{"formula": "wurtzite MgTe", "sg": "P63mc", "xc": "PBEsol", "computed Eg [eV]": 2.39, "expt.": "band gap = 3.49 eV (β, wurtzite, direct)"}
{"formula": "GaAlRbCsS4", "sg": "#5", "xc": "optB88-vdW", "computed Eg [eV]": 2.95}
{"formula": "Hg2Cd2SSe3", "sg": "#6", "xc": "HISS", "computed Eg [eV]": 1.15}
{"formula": "tin zirconium selenide Sn2ZrSe6", "sg": "#148", "case": "-3.6% (0001) biaxial strain", "xc": "HSE06+D3(BJ)", "computed Eg [eV]": 0.81}
{"formula": "calcium magnesium tin germanide Ca4Mg4Sn3Ge", "sg": "#107", "xc": "r²SCAN+SOC", "remark": "doubtful: the gap is so narrow that the bands may be crossed or inverted", "computed Eg [eV]": 0.03}
{"formula": "t-zirconium dioxide", "xc": "GLLB-SC", "computed Eg [eV]": 7.18, "expt.": "band gap = 5.8 eV (tetragonal)"}
{"formula": "zirconium antimonide Zr2Sb", "sg": "#139", "xc": "LDA", "computed Eg [eV]": 0.00}
{"formula": "TlRbSb2S4", "sg": "#5", "xc": "MS2", "computed Eg [eV]": 1.55}
{"formula": "HgZn2S2Te", "sg": "P3m1", "xc": "GW (G0W0 from HSE06)", "computed Eg [eV]": 1.00}
{"formula": "Ti-V compound TiV3", "sg": "#123", "case": "with the lattice vectors of TiNb3", "xc": "r²SCAN", "remark": "doubtful", "computed Eg [eV]": 0.00}
{"formula": "Au-Ag-Al compound Au2AgAl", "sg": "#12", "case": "with the lattice vectors of Au2AgZn", "xc": "LDA", "computed Eg [eV]": 0.00}
{"formula": "SnCdAsSb", "sg": "#160", "case": "uniaxial [0001] strain of +3%", "xc": "PBEsol", "computed Eg [eV]": 0.00}
{"formula": "silver(I) fluoride (AgF)", "sg": "#194", "xc": "MS-B86bl", "remark": "doubtful: the gap is so narrow that the bands may be crossed or inverted", "computed Eg [eV]": 0.04, "expt.": "AgF (rocksalt, Fm-3m): band gap = 2.8 eV (indirect)"}
{"formula": "GeSe", "sg": "I4/m", "xc": "rVV10", "computed Eg [eV]": 0.73, "expt.": "GeSe (Pnma): band gap = 1.08 eV (powder, optical reflectance)"}
{"formula": "V-Sn compound V2Sn", "sg": "#139", "xc": "rVV10", "computed Eg [eV]": 0.00}
{"formula": "lanthanum yttrium niobium oxide LaYNb2O8", "sg": "#82", "xc": "MVS", "computed Eg [eV]": 4.73}
{"formula": "VHf2S3Se3", "sg": "P3m1", "xc": "PBEsol+DMFT", "computed Eg [eV]": 0.00}
{"formula": "Hf3TaCN3", "sg": "Pm-3m", "case": "on the lattice of Hf3ZrCN3", "xc": "PBEsol", "computed Eg [eV]": 0.00}
{"formula": "magnesium lanthanum cadmium phosphide Mg2LaCdP3", "sg": "#194", "case": "with the lattice vectors of Mg2LaZnP3", "xc": "WC", "remark": "doubtful: the gap is so narrow that the bands may be crossed or inverted", "computed Eg [eV]": 0.06}
{"formula": "MgGa2PbN4", "sg": "I-42m", "case": "on the lattice of MgGa2SnN4", "xc": "HSE06", "computed Eg [eV]": 1.82}
{"formula": "Cd4GeS5", "sg": "#139", "case": "with the lattice vectors of Cd4SnS5", "xc": "PBEsol", "computed Eg [eV]": 0.00}
{"formula": "Ga3Tl2P3S3", "sg": "#6", "case": "with the lattice vectors of Tl2In3P3S3", "xc": "TASK", "computed Eg [eV]": 0.95}
{"formula": "aluminum gallium oxide AlGa3O4", "sg": "#1", "xc": "PBEsol", "computed Eg [eV]": 1.83}
{"formula": "Ti-Cu-Pb compound Ti2CuPb", "sg": "#123", "xc": "HSE06", "computed Eg [eV]": 0.00}